Compound & Space group & System & Functional & Result & observed \\
\hline
Re3SnS4Te4 & R3m & - & MS0 & density of states within about 0.4 eV of the Fermi level 0.397 states/eV per atom & - \\
Hf2Si6C7Ge & R3m, no. 160 & - & r²SCAN & density of states within about 0.4 eV of the Fermi level 0.159 states/eV per atom & - \\
Fe3Pd5 & Cmmm & spins alternating (100) planes & PBEsol & density of states within about 0.4 eV of the Fermi level 0.909 states/eV per atom; largest spin moment on one atom 3.172 μB; energy relative to the ferromagnetic start 23.01 meV per Fe atom & - \\
Mo3VS8 & Pmm2, no. 25 & - & optB88-vdW & density of states within about 0.4 eV of the Fermi level 0.309 states/eV per atom & - \\
MnGa2BiO8 & Cmmm, no. 65 & on the lattice of MnGa2SbO8 & TM & density of states within about 0.4 eV of the Fermi level 0.223 states/eV per atom; spin polarisation near the Fermi level 78.59 %; largest spin moment on one atom 2.268 μB & - \\
VAu4 & C2/m, no. 12 & +3% biaxial strain in the (100) plane & rev-vdW-DF2 & density of states within about 0.4 eV of the Fermi level 0.790 states/eV per atom; largest spin moment on one atom 2.097 μB & unstrained VAu4 (I4/m): ordered moment = 1 μB (for V, pulsed-field magnetization) \\
Pt2Ni9Ge & I4/mmm, no. 139 & I4/mmm order with 56% unlike pairs & r2SCAN+rVV10 & density of states within about 0.4 eV of the Fermi level 0.949 states/eV per atom; spin polarisation near the Fermi level -56.74 %; largest spin moment on one atom 0.807 μB & - \\
ScMn2Al5 & I4/mmm, no. 139 & - & PBEsol & density of states within about 0.4 eV of the Fermi level 0.444 states/eV per atom; largest spin moment on one atom 2.201 μB & - \\
TiCrIrZn & F-43m, no. 216 & spins parallel & r²SCAN & density of states within about 0.4 eV of the Fermi level 0.190 states/eV per atom; spin polarisation near the Fermi level 27.53 %; largest spin moment on one atom 2.990 μB & - \\
Mn2CoSi3 & Cmmm & +4.5% uniaxial strain along [100] & PBEsol+SOC & density of states within about 0.4 eV of the Fermi level 0.608 states/eV per atom; largest spin moment on one atom 1.730 μB; largest orbital moment on one atom, in size 0.042 μB & - \\
Hf2Sn3Te10 & P-3m1 & - & rev-vdW-DF2 & density of states within about 0.4 eV of the Fermi level 0.471 states/eV per atom & - \\
Ti4NbW3Cu4 & P-1, no. 2 & at 5 GPa & HSE06 & density of states within about 0.4 eV of the Fermi level 0.494 states/eV per atom & - \\
TaIrGe & P-42m & - & r2SCAN+D3(BJ) & density of states within about 0.4 eV of the Fermi level 0.167 states/eV per atom & - \\
VSn2PtSe8 & P3m1, no. 156 & - & rVV10 & density of states within about 0.4 eV of the Fermi level 0.381 states/eV per atom; spin polarisation near the Fermi level 56.87 %; largest spin moment on one atom 1.530 μB & - \\
Ga7N3As4 & R3m & - & PBEsol & density of states within about 0.4 eV of the Fermi level 0.079 states/eV per atom & - \\
CsNpAgS3 & Cmcm & +3.6% biaxial strain in the (001) plane & vdW-DF2 & density of states within about 0.4 eV of the Fermi level 0.587 states/eV per atom; spin polarisation near the Fermi level 99.99 %; largest spin moment on one atom 3.213 μB & - \\
Ti3B2O & C2/c & - & r2SCAN+D3(BJ)-ATM & density of states within about 0.4 eV of the Fermi level 0.243 states/eV per atom; energy relative to the C2/m order -19.20 meV/atom & - \\
Sc2CoNiZn2 & C2/m, no. 12 & - & TPSS & density of states within about 0.4 eV of the Fermi level 0.771 states/eV per atom & - \\
C20H12N4NiS8 & P-1, no. 2 & at 3 GPa & r2SCAN+D3(BJ) & density of states within about 0.4 eV of the Fermi level 0.090 states/eV per atom; spin polarisation near the Fermi level -13.38 %; largest spin moment on one atom 0.246 μB & - \\
La3InN2 & P6_3/mmc, no. 194 & on the lattice of Y3InN2 & r²SCAN & density of states within about 0.4 eV of the Fermi level 0.611 states/eV per atom & - \\
Zr4Ti4CuAg3 & I4mm, no. 107 & - & PBEsol & density of states within about 0.4 eV of the Fermi level 0.919 states/eV per atom & - \\
MoTlOF2 & Imma & C2/m order & PBEsol & density of states within about 0.4 eV of the Fermi level 0.457 states/eV per atom; energy relative to the P4/mmm order -61.42 meV/atom & - \\
Ga3NSb2 & P3m1, no. 156 & - & OFR2 & density of states within about 0.4 eV of the Fermi level 0.206 states/eV per atom & - \\
Mg2Pt9Ru & P4/mmm & - & PBEsol & density of states within about 0.4 eV of the Fermi level 0.961 states/eV per atom; shear modulus (Hill average) 99.70 GPa; Young's modulus (Hill average) 262.3 GPa; elastic constant C11 338.3 GPa; elastic constant C12 189.6 GPa; elastic constant C13 186.5 GPa & - \\